Simulation summary

When Ni (Fm-3m) is measured, the C12 is 153 GPa (fcc, 300 K), the C44 is 125 GPa (fcc), the ordered moment is 0.62 μB (for Ni, neutron scattering), the Poisson's ratio is 0.3 (fcc), the longitudinal speed of sound is 5480 m/s (polycrystal, unmagnetized) and the transverse speed of sound is 2990 m/s, or 2.99 km/s. optB86b-vdW gives Ni (Fm-3m) a stiffness matrix element C12 of 170.3 GPa, a stiffness matrix element C44 of 133.8 GPa, a highest spin magnetic moment among all atomic sites of 0.644 Bohr magnetons, a νH of 0.301, a longitudinal wave velocity of the polycrystalline aggregate of 6.072 km s⁻¹ and a polycrystalline transverse sound velocity of 3.242 km s⁻¹. PBEsol predicts that NaLaFeTaO6 (F-43m) (at p = 9 GPa) (remark: doubtful) has a lattice parameter along the a axis of 7.589 Å, a mass density of 7.518 g/cc, a mean NN distance of 2.027 Å, a shortest center-to-vertex distance in the Na coordination polyhedron of 2.683 Å, a d_max from Na to its first coordination shell of 2.683 Å and a volume change of -9.288 %. r2SCAN gives Ge5Si (P-3m1) (under biaxial strain of -1% in the (0001) plane) an atomic volume of 21.9 A^3/atom. MACE-MPA-0 (machine-learned potential) gives PbCaRu2O6 (I-42m) (-1% strain applied along the [100] axis) an atomic volume of 12.3 A^3/atom. As measured, BaPbO3 (Imma) has a = 6.007, b = 8.476, c = 6.063 Å (diffraction, on the paper's own axes). As measured, unstrained BaPbO3 (perovskite type) has a density of 8.352 g/cm³ (X-ray cell volume). r2SCAN gives BaPbO3 (Imma) (-0.5% strain applied along the [100] axis) a lattice parameter along the a axis of 6.023 Å, a unit-cell parameter b of 8.555 Å, a c of 6.137 Å, a mass density of 8.244 g/cc, a mean NN distance of 2.277 Å and a shortest center-to-vertex distance in the O coordination polyhedron of 2.173 Å. PBE predicts that YScInN3 (P3m1) has a minimum optical phonon frequency ω_min at the Γ point (imaginary modes negative) of 98.99 cm⁻¹, a mean electronic dielectric constant ε∞ of 9.373, a mean long-wavelength refractive index of 3.062 and an optical birefringence (extraordinary minus ordinary) of -0.062. PBEsol predicts that ZrNiGe2 (Pmc21) has an electronic DOS in a window of about ±0.2 eV centered on the Fermi energy of 0.567 states/eV per atom. PBE gives a 2D sheet of SnBiSbTe4 (ε_biax = +3% in plane) an electron effective mass of 0.10 m_e.